First-principles data

- AgCuZnGeTe4 (I-4, no. 82): r2SCAN compression modulus 50 GPa
- PtCr2O8 (P-3): r2SCAN+rVV10 shear modulus 26 GPa, E-modulus 61 GPa
- TaSe7F48 (R-3, no. 148): HSE06+D3 (remark: the magnetic order is undecided) maximum local magnetic moment 0.17 μ_B, μ_0M_s 0.01 T
- tristrontium aluminate (R-3, no. 148): HSE06 calculated minimum direct energy gap 4.97 eV, calculated Eg^SOC 4.94 eV; vs measured: Sr3Al2O6 (Pa-3): band gap 6.3 eV
- BiAsSe3 (R3m, no. 160): r2SCAN+D4 compression modulus 34 GPa
- CuGa2Te4 (I-4): r2SCAN compression modulus 35 GPa
- Y6Sb5Se (C2/m, no. 12): r2SCAN net magnetization 0.00 μ_B/atom
- Sc3TiN4 (Cmmm, no. 65): r2SCAN formation enthalpy -2.12 eV per atom
- LiSc15C8 (P3m1), dilute Li solute: r2SCAN impurity solution enthalpy 1.37 eV, enthalpy of solution of the dopant at saturation 1.37 eV, dopant relaxation volume 0.1 Å3, vacancy–solute binding energy Eb 0.38 eV
- LaAgAl2 (R-3m, no. 166): r2SCAN formation enthalpy -0.45 eV per atom
- tephroite (manganese orthosilicate): r2SCAN+U, at 300 K with vibrations V(300 K) from r2SCAN+U including phonons 11.77 Å³/atom; vs measured: volume 11.62 Å³/atom (diffraction)
- Ru5Si3 (Pbam, no. 55): PBEsol compression modulus 276 GPa
- antiperovskite Ni3ZnC: r2SCAN formation enthalpy -0.05 eV per atom
- (1-12) NaNd3MnTi3O12 surface (P1, no. 1): r2SCAN surface formation energy 1.17 J/m^2
- SiAs4Se8 (F-43m): r2SCAN+rVV10 formation enthalpy -0.17 eV per atom
- Na2Sn2Se3 (I213, no. 199): HSE06 calculated minimum direct energy gap 1.40 eV, calculated Eg^SOC 1.20 eV
- Ruddlesden-Popper Ba2ZrO4 (I4/mmm, no. 139): r2SCAN0 calculated minimum direct energy gap 5.97 eV, mass density 6.10 g cm⁻³, formation energy ΔEcp relative to the most competing phases -10 meV per atom
- CdAlSbS (R3m): the study of doping limits (r2SCAN+rVV10, against HSE06's band edges) p-type Fermi-level pinning energy above the valence-band maximum 0.19 eV
- CrMnB3 (Cmcm): r2SCAN formation enthalpy -0.40 eV per atom
- La2NiGa (P21/m, no. 11), Cl interstitial: r2SCAN binding energy Eb of one inserted Cl atom 2.00 eV, volume change on inserting one Cl atom 23.6 Å3, net cell magnetic moment change ΔM for one added Cl atom 0.89 μ_B
- lanthanum tantalum oxynitride (Fmmm, no. 69): r2SCANh calculated minimum direct energy gap 1.65 eV, mass density 9.25 g cm⁻³, formation energy ΔEcp relative to the most competing phases 51 meV per atom; vs measured: LaTaON2 (alloy, Imma): band gap 2.0 eV (optical measurement)
- BiPtSe (P213): r2SCAN mass density 11.66 g cm⁻³, formation energy ΔEcp relative to the most competing phases -22 meV per atom, cohesive energy per atom 3.89 eV per atom, density of states at the Fermi energy 0.47 per eV per atom
- (001) K2Zn5As4 surface (Cmcm, no. 63): r2SCAN+rVV10 surface formation energy 0.63 J/m^2
- (101) Ba3CuAu2 surface (Pnma, no. 62): r2SCAN+rVV10 E_vac − EF 2.49 eV